Calculations on the Mg-Sc-Co compound Mg3Sc2Co2 (C2/m) (in the Mg3Y2Co2 lattice) with GGA-PBEsol yield a calculated band gap of 0.00 eV.
With HSE, we obtain for yttrium lutetium tantalum oxide (YLu2TaO7) (Cmcm) a calculated band gap of 5.05 eV.
With DD-RSH-CAM, we obtain for gallium aluminum phosphide (GaAl3P4) (Pmm2) (-1.5% (100) biaxial strain) a calculated band gap of 2.13 eV.
Calculations on Zn2ScSbO6 (R3) with HSE yield a calculated band gap of 4.39 eV.
Calculations on L12 Ru3Nb (Pm-3m) (under uniaxial strain of -2.4% in the [110] direction) with vdW-DF3-opt1 yield a calculated band gap of 0.00 eV. When unstrained Ru3Nb (phase not stated) is measured, the band gap is 0 eV (a metal, no gap).
With HSE, we obtain for Ta2Co4Si3Ge (Amm2) a calculated band gap of 0.00 eV.
Calculations on hafnium zirconium titanium nitride (HfZrTi6N8) (Fmmm) (sheared by +1.5% between the [100] and [010] axes) with LDA yield a calculated band gap of 0.00 eV.
Calculations on Bi2Sb2STe5 (P2/m) (+1% (001) biaxial strain) with B1WC yield a calculated band gap of 0.56 eV.
Calculations on Cu2SiSe3 (Cc) (+2.25% (010) biaxial strain) with r²SCAN yield a calculated band gap of 0.58 eV.
Calculations on the V-Pd-Au compound V2Pd3Au3 (Fmmm) with HSE yield a calculated band gap of 0.00 eV.
With r2SCAN50, we obtain for YNaPb2S4 (P2/m) (on the lattice of YNaSn2S4) a calculated band gap of 3.93 eV.
With WC, we obtain for barium yttrium molybdenum oxide (Ba3Y2MoO9) (P-3m1) a calculated band gap of 2.05 eV.
Calculations on lanthanum indium mercury sulfide (LaInHgS3) (Cmcm) with HSE yield a calculated band gap of 1.15 eV.
Calculations on Al5IrNiCo2Ru (Amm2) with r²SCAN yield a calculated band gap of 0.00 eV.
Calculations on magnesium zinc selenide (MgZnSe2) (Fdd2) with AM05 yield a calculated band gap of 1.89 eV.
Calculations on monoclinic benzene (C6H6) (P21/c) with PBEsol+D3(BJ) yield a calculated band gap of 4.32 eV.
With GGA-PBEsol, we obtain for the Mn-Co-Sn compound MnCoSn2 (P6/mmm) (uud spin arrangement) a calculated band gap of 0.00 eV.
Calculations on SrCuSeF (P4/nmm) (on the lattice of SrCuSF) with GGA-PBEsol yield a calculated band gap of 1.69 eV. When SrCuSeF (P4/nmm) is measured, the optical gap is 2.8 eV (at an unstated temperature, by optical transmission, on a film).
Calculations on Ir2SbAsS2 (P21) (sheared by +6.75% between the [100] and [010] axes) with HSE yield a calculated band gap of 1.89 eV.
Calculations on tantalum niobium oxide (TaNbO4) (Pmn21) with LAK yield a calculated band gap of 0.00 eV.
Calculations on titanium tantalum cadmium carbide (Ti3TaCd2C2) (P3m1) with HISS+SOC yield a calculated band gap of 0.00 eV.
With r²SCAN, we obtain for the Hf-V-Rh compound Hf2V3Rh (R-3m) (under biaxial strain of +1% in the (0001) plane, other dimensions fixed) a calculated band gap of 0.00 eV.
Calculations on Fe2P2N3Br3 (P1) with GW (G0W0@r2SCAN) (remark: doubtful) yield a calculated band gap of 0.64 eV.
Calculations on the Nb-Ru compound Nb2Ru (I4/mmm) with PBEsol+DMFT yield a calculated band gap of 0.00 eV.
With rev-vdW-DF2, we obtain for niobium oxide (NbO3) (P21/m) a calculated band gap of 0.00 eV.
With B1WC, we obtain for Cs2MnF5 (P4/mmm) (+0.5% biaxial strain in the (001) plane) (remark: not the ground state; doubtful) a calculated band gap of 2.62 eV.
Calculations on the Ni-Pd-Au-Zn compound NiPdAuZn3 (I4/mmm) with HSE yield a calculated band gap of 0.00 eV.
With HLE17, we obtain for SnMgSeTe (P63mc) a calculated band gap of 1.51 eV.
Calculations on Cu2InGaTe4 (Fmm2) with HSE yield a calculated band gap of 0.82 eV. Measurements on Cu2InGaTe4 (alloy, I-42d) find a band gap of 1.27 eV (film, optical absorption).
With HISS, we obtain for the Ni-Pt compound NiPt (P2/m) (under uniaxial strain of +2% in the [001] direction) a calculated band gap of 0.00 eV. Experimentally, unstrained Pt0.5Ni0.5 (alloy, disordered fcc, Fm-3m) has a band gap of 0 eV (a metal, no gap).
Calculations on MgZnTe2 (Pmn21) (+3% uniaxial strain along [100]) with DD-RSH-CAM yield a calculated band gap of 2.74 eV.
Calculations on Ca2CdO3 (Immm) (on the lattice of Ca2MgO3) with r2SCAN+D3(BJ) yield a calculated band gap of 3.24 eV.